Calculated properties

optB86b-vdW run on W6MoN7 (space group P-6m2), +1% biaxial strain in the (11-20) plane finished: density of states within about 0.4 eV of the Fermi level = 0.528 states/eV per atom
PBE+D3 run on MgZnO2 (space group P4/mmm), -1.5% uniaxial strain along [100] finished: volume = 9.7 Å³ per atom
Vashishta (force field) run on silica (space group P6_222, hexagonal) finished: energy relative to the C2221 structure = -1.94 meV/atom
DFT-PBE run on rocksalt vanadium monoxide (remark: not the ground state) finished: density = 5.785 g/cm³, mean distance to the nearest neighbour = 2.126 Å, lattice constant a = 4.252 Å, mean distance from the O site to its 6 nearest neighbours = 2.126 Å [measured: density 5.758 g/cm³ (rock-salt, 287 K), a = 4.09 Å (NaCl type, at 1:1 composition, vacancies on both sublattices)]
DFT-PBEsol run on Fe3Ni3O8 (space group Imm2), -1.6% uniaxial strain along [001] (remark: doubtful) finished: longest distance from O to its first shell of neighbours = 1.972 Å, mean transverse strain = 0.652 %
PET-OMat-S (machine-learned potential) run on TaVO5 (space group P2_1/m, monoclinic) finished: volume = 13.3 Å³ per atom [measured: TaVO5 (Pnma): volume 16.19 Å³/atom (diffraction)]
DFT-r2SCAN run on MnFeCo3Ni3 (space group R-3m), +1.6% biaxial strain in the (0001) plane finished: theoretical band gap = 0.00 eV
DFT-PBEsol run on fluorite-type PtAl2 (space group Fm-3m), on the lattice of PtGa2 finished: bulk modulus = 130 GPa